Calculated properties

Within DFT-PBE, the tetragonal NiW (110) surface (space group No. 123) (film thickness 9.4 Å) is found to have a mean density of states in a window of roughly ±0.2 eV centred on E_F of 0.904 states/eV per atom.
the C11b MoSi2 (001) surface (film thickness 11.7 Å) was studied in rVV10, where its mean density of states in a window of roughly ±0.2 eV centred on E_F equals 0.334 states/eV per atom.
Within rVV10, the tetragonal CoMo (101) surface (space group No. 123) (film thickness 17.0 Å) is found to have a mean density of states in a window of roughly ±0.2 eV centred on E_F of 0.875 states/eV per atom.
Within DFT-PBEsol, the Ag (001) surface (film thickness 4.1 Å) is found to have a mean density of states in a window of roughly ±0.2 eV centred on E_F of 0.330 states/eV per atom.
Within DFT (LDA), the Mo (110) surface (film thickness 13.2 Å) is found to have a mean density of states in a window of roughly ±0.2 eV centred on E_F of 0.831 states/eV per atom.
the rhombohedral AgAu (10-10) surface (space group No. 166) (film thickness 5.1 Å) was studied in DFT-PBEsol, where its mean density of states in a window of roughly ±0.2 eV centred on E_F equals 0.316 states/eV per atom.
D019 MoCo3 (space group P63/mmc) was studied in DFT-r2SCAN, where its mean density of states in a window of roughly ±0.2 eV centred on E_F equals 0.670 states/eV per atom, its spin polarization near the Fermi level equals 25.73 % and its max. atomic spin moment m_s equals 0.830 μ_B.
trigonal Al3Ni2Co (space group No. 164) was studied in DFT-PBEsol, where its mean density of states in a window of roughly ±0.2 eV centred on E_F equals 0.646 states/eV per atom.
Within DFT-PBEsol, CrB-type NiB is found to have a mean density of states in a window of roughly ±0.2 eV centred on E_F of 0.282 states/eV per atom and a Fermi-surface average of v_F of 4.844 10⁵ m/s.
Within DFT-PBE, a (100) film of Au3Pd2 (~8 Å thick ({211} of the parent cubic lattice), outermost Pd replaced by Co) is found to have a mean density of states in a window of roughly ±0.2 eV centred on E_F of 1.336 states/eV per atom, a spin polarization near the Fermi level of -71.81 % and a max. atomic spin moment m_s of 1.941 μ_B.
Within DFT (LDA), the (100) surface of TaMnGe4 (space group C2/m) (12.2 Å film) is found to have a mean density of states in a window of roughly ±0.2 eV centred on E_F of 0.634 states/eV per atom, a spin polarization near the Fermi level of 12.92 % and a max. atomic spin moment m_s of 1.255 μ_B.
A (110) film of AuGaAl (about 11 Å thick, with Mg for the outermost Al) was studied in DFT-PBEsol, where its mean density of states in a window of roughly ±0.2 eV centred on E_F equals 0.382 states/eV per atom.
the orthorhombic NiPdGe2 (010) surface (space group No. 31) (film thickness 11.2 Å) was studied in DFT-PBE, where its mean density of states in a window of roughly ±0.2 eV centred on E_F equals 0.453 states/eV per atom.
Within DFT-PBE, the (010) surface of ZrTiN2 (space group Pmmn) (4.5 Å film) is found to have a mean density of states in a window of roughly ±0.2 eV centred on E_F of 0.508 states/eV per atom.
the hexagonal PbTaSe2 (11-20) surface (space group No. 187) (film thickness 3.5 Å) was studied in DFT-PBE (remark: doubtful), where its mean density of states in a window of roughly ±0.2 eV centred on E_F equals 0.596 states/eV per atom.
the hexagonal MoP (11-20) surface (space group No. 187) (film thickness 6.4 Å) was studied in DFT-PBE, where its mean density of states in a window of roughly ±0.2 eV centred on E_F equals 0.755 states/eV per atom.
the rocksalt TaC (001) surface (space group No. 225) (film thickness 17.9 Å) was studied in RPBE, where its mean density of states in a window of roughly ±0.2 eV centred on E_F equals 0.335 states/eV per atom.
Within PW91, cubic InMnNi2 (space group No. 225) is found to have a mean density of states in a window of roughly ±0.2 eV centred on E_F of 0.688 states/eV per atom, a Fermi-surface average of v_F of 4.660 10⁵ m/s, a spin polarization near the Fermi level of -34.50 % and a max. atomic spin moment m_s of 3.495 μ_B. Measurements on it find an ordered moment of 3.7 μB (for Mn, 15 K, XMCD).
Within DFT-PBEsol, a (001) film of TiSi2 (t ≈ 7 Å, outermost Si atoms replaced with Ni) is found to have a mean density of states in a window of roughly ±0.2 eV centred on E_F of 1.059 states/eV per atom.
Within DFT-PBE, orthorhombic GaTiSb (space group No. 43) is found to have a mean density of states in a window of roughly ±0.2 eV centred on E_F of 0.400 states/eV per atom.
Within BLYP, rocksalt ZrN (space group No. 225) is found to have a mean density of states in a window of roughly ±0.2 eV centred on E_F of 0.342 states/eV per atom and a Fermi-surface average of v_F of 9.960 10⁵ m/s.
Within PBE+D3, the (10-10) surface of GaAl (space group R-3m) (8.4 Å film) (remark: doubtful) is found to have a mean density of states in a window of roughly ±0.2 eV centred on E_F of 0.375 states/eV per atom.
Within DFT-PBEsol, tetragonal Al3Rh (space group No. 123) is found to have a mean density of states in a window of roughly ±0.2 eV centred on E_F of 0.394 states/eV per atom and a Fermi-surface average of v_F of 7.196 10⁵ m/s.
the orthorhombic MoWSi4 (100) surface (space group No. 65) (film thickness 4.6 Å) was studied in DFT-r2SCAN, where its mean density of states in a window of roughly ±0.2 eV centred on E_F equals 0.618 states/eV per atom.
The (100) surface of TiCd (space group P4/nmm) (4.3 Å film) was studied in DFT-PBEsol, where its mean density of states in a window of roughly ±0.2 eV centred on E_F equals 1.227 states/eV per atom.
the tetragonal Nb5CN4 (110) surface (space group No. 87) (film thickness 14.8 Å) was studied in DFT-PBE, where its mean density of states in a window of roughly ±0.2 eV centred on E_F equals 0.395 states/eV per atom.
the hexagonal SnTaS2 (11-20) surface (space group No. 194) (film thickness 8.2 Å) was studied in r²SCAN+rVV10, where its mean density of states in a window of roughly ±0.2 eV centred on E_F equals 0.344 states/eV per atom.
Within DFT-r2SCAN, a (111) film of ZnPt3 (t ≈ 9 Å, outermost Zn atoms replaced with Ga) is found to have a mean density of states in a window of roughly ±0.2 eV centred on E_F of 0.783 states/eV per atom.
the tetragonal PdCoFe2 (110) surface (space group No. 123) (film thickness 5.8 Å) was studied in DFT-PBE, where its mean density of states in a window of roughly ±0.2 eV centred on E_F equals 0.694 states/eV per atom and its max. atomic spin moment m_s equals 2.997 μ_B.
Within DFT-r2SCAN, the (110) surface of L10 NiFe (space group P4/mmm) (5.2 Å film) is found to have a mean density of states in a window of roughly ±0.2 eV centred on E_F of 0.872 states/eV per atom, a spin polarization near the Fermi level of -60.30 % and a max. atomic spin moment m_s of 3.138 μ_B.
Within DFT-PBEsol, a (001) film of Ba2CuO3 (about 13 Å thick (on the ordered crystal's own axes)) (remark: doubtful) is found to have a mean density of states in a window of roughly ±0.2 eV centred on E_F of 0.112 states/eV per atom.
Within DFT-PBEsol, the tetragonal Ga2NbSc (110) surface (space group No. 123) (film thickness 6.1 Å) is found to have a mean density of states in a window of roughly ±0.2 eV centred on E_F of 0.934 states/eV per atom.